Simulation summary

ErBa2SbO6 [#225] | r2SCAN0 | formation energy: -3.01 eV/atom
Ta3Se [#129] | r²SCAN | ratio of the second-greatest to the greatest of the three principal plasma energies: 1 | share of sunlight that a flat surface absorbs: 44 % | transmittance of daylight through a film 10 nm thick: 31 % | plasmonic quality −ε1/ε2 at 633 nm: 0.13 | reflectance at 633 nm: 53 % | contrast of the reflectance between polarisations at 633 nm: 10 points
Ti2NpO6 [#12] | r2SCAN+U | shear modulus: 71 GPa | Young's modulus: 186 GPa
SnBaTl2Te4 [#121] | r²SCAN | bulk modulus: 22 GPa
InAsS4 [#10] | vdW-DF3-opt2 | density: 4.22 g/cm³ | energy above competing phases: 184 meV/atom | states at Fermi level: 0.27 per eV per atom
MgScAlO4 [R3m], temperature: 300 | HSE06 | lattice thermal conductivity along c at 300 K by the Boltzmann equation in HSE06: 19.39 W/(m K) [experiment: MgScAlO4 (R-3m): thermal conductivity = 4.2 W/(m K) (295 K, laser flash)]
Pd2GdO4 [#88] | r²SCAN | density: 8.53 g/cm³ | energy above competing phases: -20 meV/atom | cohesive energy: 5.12 eV/atom | states at Fermi level: 0.46 per eV per atom
ScZrRu2 [Fm-3m] | a learned potential, quasi-harmonic to first order, on a structure that the potential relaxed and DFT didn't | thermal expansion along c at 300 K by a learned potential: 7.1 10⁻⁶/K
Bi3Sc4Se [#166] | r2SCAN, for the best-conducting or the mean polarisation (remark: above a zero of ε1 at 0.75 eV that is too damped to count) | energy of the lowest plasmon for the best-conducting or the mean polarisation: 15.72 eV
La5Te4I [#166] | r2SCAN+rVV10, harmonic | lowest phonon among the waves that double the cell (negative if imaginary) by r2SCAN: -20 cm⁻¹ | highest phonon at Γ without the LO shift by r2SCAN: 153 cm⁻¹ | lowest optical phonon at Γ (negative if imaginary) by r2SCAN: 45 cm⁻¹ | top of the phonon spectrum by r2SCAN: 153 cm⁻¹ | most imaginary phonon (negative, or 0 if there is none) by r2SCAN: -20 cm⁻¹
SrCa3Mg4Si8O24 [P2] | r2SCAN+rVV10 | bulk modulus: 123 GPa
FeTlF6 [#148] | r²SCAN | shear modulus: 22 GPa | Young's modulus: 51 GPa
Cu2HgGeTe2Se2 [C2] | r2SCAN+rVV10 | volume: 25.4 Å³/atom
Nb5Si3 [#140] | phonons alone in r2SCAN, at 300 K | mean free path of electrons at 300 K in r2SCAN, with any correction for spin-orbit coupling: 4.1 nm | phonon-limited resistivity at 300 K in r2SCAN, with any correction for spin-orbit coupling: 53.23 μΩ cm
ordered ZnSe0.2S0.8 [#119] | r2SCANh | theoretical least direct gap: 3.07 eV | theoretical band gap with spin-orbit coupling: 3.00 eV | density: 4.39 g/cm³ | energy above competing phases: 6 meV/atom
Cr23C6-type Fe23B6 [#225] | r²SCAN | magnetic moment: 1.98 μB/atom
Bi2OSe2 [#129] | AMSET without the carriers' screening of phonons (r2SCAN's bands fitted to HSE06's, with spin-orbit coupling) | mobility of electrons at 600 K by AMSET: 93 cm²/(V s) | peak power factor with electrons at 600 K by AMSET: 17.4 μW/(cm K²) | Seebeck coefficient with 10¹⁹ electrons per cm³ at 600 K by AMSET: -282 μV/K | peak figure of merit with electrons at 600 K for an assumed lattice: 0.71 | mobility of electrons at 600 K by AMSET along the second-best axis: 140 cm²/(V s) | rate at which polar phonons scatter electrons in the pure crystal at 600 K: 126.7 per ps
Ni2Y2Se [#166] | r²SCAN | bulk modulus: 92 GPa
FeB-type MnB [#62] | r2SCAN+DMFT at 600 K with a fixed double counting, paramagnetic, from the conductivity under 0.5 eV | plasma energy of the conductivity under 0.5 eV by DMFT: 4.53 eV
Na2Mg2O3 [P21/c] | HSE06 | theoretical band gap: 4.22 eV
K2BeF4 [Pnma] | r²SCAN | shear modulus: 19 GPa | Young's modulus: 48 GPa
InTiZrN [#164] | Boltzmann equation in r2SCAN (remark: without scattering by electrons; metallic, and in good metals electrons carry most of the heat; the lattice part leaves out scattering by electrons, so may be too high) | ratio of the lattice thermal conductivity in r2SCAN at 300 K in the best direction to that in the worst: 2.74 | lattice thermal conductivity in r2SCAN at 300 K in the worst direction: 6.45 W/(m K) | mean lattice thermal conductivity at 300 K by the Boltzmann equation in r2SCAN: 13.93 W/(m K)
Ti2BaO5 [#63], gap: HSE06, wavelength: 589, thickness: 500 | r2SCAN with independent particles and HSE06's gap, at 589 nm | refractive index at 589 nm, if that lies below the direct gap: 2.311 | birefringence at 589 nm, if that lies below the direct gap: 0.169
Na3Mg2SbO6 [C2/m], (131) surface | r2SCAN+rVV10 | ionization potential: 4.83 eV